Computed values

Calculations on tetragonal CaTiO3 in I4/mcm with GGA-PBE yield a length of lattice vector a of 5.409 Å, a c-axis length of 7.829 Å, a crystal density of 3.942 g/cm³, an avg. NN distance r_NN of 2.057 Å, a distance from titanium to the closest atom in its first coordination shell of 1.957 Å and a d_max from Ti to its first coordination shell of 1.965 Å. When it is measured, a = 5.498, c = 7.783 Å (tetragonal, high-temperature phase, between 1498 and 1634 K). When CaTiO3 (perovskite, Pnma) is measured, the density is 4.044 g/cm³ (at STP).
With GGA-PBE, we obtain for a 2D sheet of CdZnCl4 a length of lattice vector a of 3.742 Å, a b lattice parameter of 6.524 Å, an avg. NN distance r_NN of 2.529 Å and a thickness d from the bottommost to the topmost atom of 2.853 Å.
Calculations on rubidium graphite in Fddd (ε_[010] = -0.75%, uniaxial) with r²SCAN yield a length of lattice vector a of 4.962 Å, a b lattice parameter of 8.520 Å, a c-axis length of 22.58 Å, a crystal density of 2.526 g/cm³, an avg. NN distance r_NN of 1.614 Å and a distance from rubidium to the closest atom in its first coordination shell of 3.160 Å. Experiment gives RbC8 (KC8 type, Fddd) a = 4.94, c = 22.73 Å (on the paper's own axes).
Calculations on CaTiO2F2 in R3m with GGA-PBEsol yield a length of lattice vector a of 3.572 Å, a c-axis length of 18.07 Å, a crystal density of 3.939 g/cm³ and an avg. NN distance r_NN of 2.066 Å.
With GGA-PBEsol, we obtain for MgCu2-type ScAl2 (ε_[111] = +1.5%, uniaxial) a length of lattice vector a of 7.549 Å, a crystal density of 3.055 g/cm³, an avg. NN distance r_NN of 2.812 Å, a distance from scandium to the closest atom in its first coordination shell of 3.114 Å, a d_max from Sc to its first coordination shell of 3.297 Å and a ⟨ε_⊥⟩ of -0.304 %. When unstrained ScAl2 (Fd-3m) is measured, a = 7.58 Å (powder XRD) and the density is 3.017 g/cm³ (X-ray density).
Calculations on Sn4GeSi7 in Pm (-1% biaxial strain in the (001) plane) with GGA-PBEsol yield a length of lattice vector a of 7.061 Å, a b lattice parameter of 4.084 Å, a c-axis length of 10.05 Å, a crystal density of 4.261 g/cm³, an avg. NN distance r_NN of 2.418 Å and a distance from germanium to the closest atom in its first coordination shell of 2.413 Å.
Calculations on WTe2 in Pmn21 with r2SCAN+D3(BJ) yield a length of lattice vector a of 3.502 Å, a b lattice parameter of 6.273 Å, a c-axis length of 14.24 Å, a crystal density of 9.324 g/cm³, an avg. NN distance r_NN of 2.743 Å and a distance from tellurium to the closest atom in its first coordination shell of 2.705 Å. As measured, WTe2 (Pmn21) has a = 6.282, b = 3.496 Å (orthorhombic Td, (literature setting, quoted experimental lattice constant, on the paper's own axes) and a density of 9.43 g/cm³ (orthorhombic, 298 K).
With GGA-PBEsol, we obtain for FeCoPtNi in Pmm2 (ε_[010] = -1.6%, uniaxial) a length of lattice vector a of 2.625 Å, a b lattice parameter of 3.450 Å, a c-axis length of 5.257 Å, a crystal density of 12.85 g/cm³, an avg. NN distance r_NN of 2.496 Å and a distance from iron to the closest atom in its first coordination shell of 2.486 Å.
With GGA-PBE, we obtain for Dy3Ni2Si2 in Pbcm a length of lattice vector a of 5.501 Å, a b lattice parameter of 7.718 Å and a c-axis length of 12.46 Å.
With GGA-PBEsol, we obtain for IrNi5Cu2Al8 in Cmmm (ε_[100] = +2.4%, uniaxial) a length of lattice vector a of 5.967 Å, a b lattice parameter of 8.125 Å, a c-axis length of 8.116 Å, a crystal density of 6.993 g/cm³, an avg. NN distance r_NN of 2.500 Å and a distance from nickel to the closest atom in its first coordination shell of 2.463 Å.
With GGA-PBEsol, we obtain for CuInCl4 in Cmmm (pressure: 6 GPa) (remark: doubtful) a length of lattice vector a of 7.939 Å.
With GGA-PBEsol, we obtain for Sr4As2O in I4/mmm (ε_[110] = +1.5%, uniaxial) a length of lattice vector a of 4.843 Å, a c-axis length of 16.16 Å, a crystal density of 4.525 g/cm³, an avg. NN distance r_NN of 2.720 Å, a distance from strontium to the closest atom in its first coordination shell of 2.421 Å and a d_max from Sr to its first coordination shell of 3.090 Å. Experimentally, unstrained Sr4As2O (I4/mmm) has a = 4.831 Å.